Pb4Sn4Se2Te3S3 (Pm) by DFT (r2SCAN) → median optical excitation energy 2.134 eV
TiVMo2N4 (P3m1), (11-20) surface, 7.0 Å film by HSEsol+SOC → calculated energy gap 0.00 eV
Ag1 Cu2 Sn4(10-11) surface (R-3m), 11.2 Å film by DFT-PBEsol → calculated energy gap 0.00 eV
C1 V2 (P-3m1), P-for-C substitution, 1 in 9 by DFT (r2SCAN) → unit-cell edge length a 2.919 Å, unit cell dimension c 4.522 Å, ⟨d⟩ from the doped site to its 6 NNs 2.185 Å, lattice volume change on a per-atom basis 3.454 %
VCo3, (0001) film, about 14 Å thick, with Ru for the outermost Co by DFT (r2SCAN) → DOS near E_F (about ±0.2 eV) 1.125 states/eV per atom
Mn3Ga4 (R-3m), (10-11) surface, 7.1 Å film by PET-OMat-S (machine-learned potential) → surface energy σ 1.28 J/m²
In3Ga2AlP6 (Pm), neutral In vacancy (site 3 of 3), 24-atom cell by PBEsol+D3(BJ) (remark: doubtful: the moment doesn't fit the electron count, so bands are partly filled on this k-mesh) → total spin magnetic moment of the cell 0.842 Bohr magnetons, largest atomic spin magnetic moment 0.139 Bohr magnetons
tetragonal BaMoO4(001) surface, 12.6 Å film by DFT (LDA) → ionization potential 6.86 eV
HfSnPtS6, Sb substituting for Pt in a sheet, 1 in 4 by HSE12 → electron affinity (EA) 5.67 eV
Hf3 Se8 Sn1 (P2/m), isolated sheet, 2 layers by HISS → calculated energy gap 0.87 eV
lautite (CuAsS) (Pnma), (110) surface, 5.3 Å film by SevenNet-0 (machine-learned potential) → surface energy σ 0.34 J/m²
Pd1 Ru3 Si3 Zr2(010) surface (Amm2), 5.4 Å film by r2SCAN+D3(BJ) → surface energy σ 2.79 J/m²
Sr3HfFe2O9 (P-3m1) by DFT-PBEsol → DOS near E_F (about ±0.4 eV) 0.294 states/eV per atom, spin polarization around the Fermi energy -19.82 %, largest atomic spin magnetic moment 2.559 Bohr magnetons
WIr2In (P4/mmm) by DFT (r2SCAN) → unit-cell edge length a 2.868 Å, unit cell dimension c 7.696 Å
Pb3SnSe4 (I4/mmm), (100) surface, 15.2 Å film by DFT (LDA) (remark: doubtful: it includes the strain energy of another functional's geometry) → surface energy σ 0.27 J/m²
Mo4 N8 Ru1 Ti3 (Cm), neutral O interstitial, 32-atom cell, from the pure elements by hybrid DFT (HSE06) (remark: doubtful: it includes the strain energy of another functional's geometry) → formation enthalpy 1.83 eV
Hf2 Se10 Ti1 V2 (P-3m1), neutral Li interstitial, 45-atom cell by r2SCAN+D3(BJ) → DOS near E_F (about ±0.4 eV) 0.430 states/eV per atom, spin polarization around the Fermi energy 54.26 %, total spin magnetic moment of the cell 6.671 Bohr magnetons, largest atomic spin magnetic moment 1.532 Bohr magnetons
InAl7N8 (Pm), C substituting for N (site 2 of 8), 1 in 16 by r2SCAN+D3(BJ) (remark: doubtful: it includes the strain energy of another functional's geometry) → substitution energy E_sub 4.73 eV
Al1 Pb2 Zr5(101) surface (I4/mcm), 7.4 Å film by hybrid DFT (HSE06) (remark: doubtful: it includes the strain energy of another functional's geometry) → surface energy σ 1.62 J/m²
Cu1 Pd1 Sc2 (Fm-3m), neutral Cu vacancy, 32-atom cell by DFT-PBEsol → DOS near E_F (about ±0.4 eV) 0.793 states/eV per atom
Hf2 In3 Zr1(010) surface (Cmmm), 13.1 Å film by DFT-PBEsol → surface energy σ 1.48 J/m²
Ca1 Ge2 Pd1 (Cmcm) by PET-MAD-S 1.6 (machine-learned potential) → θ_D from elastic constants 297.6 K
Br3 Fr1 Rb2(10-10) surface (P-3m1), 4.3 Å film by DFT-PBEsol → ionization potential 5.14 eV
face-centered cubic Ag by DFT-PBEsol → unit-cell edge length a 4.053 Å; vs lab value: a = 4.08 Å (photographic X-ray diffraction)